Within LDA, NbRuSi (space group F-43m) is found to have a volume of 16.4 Å³ per atom. rocksalt NaBr (space group Fm-3m) was studied in PBEsol, where its volume equals 26.1 Å³ per atom. Measurements on NaBr (Fm-3m) find a volume of 26.65 Å³/atom (305 K, diffraction).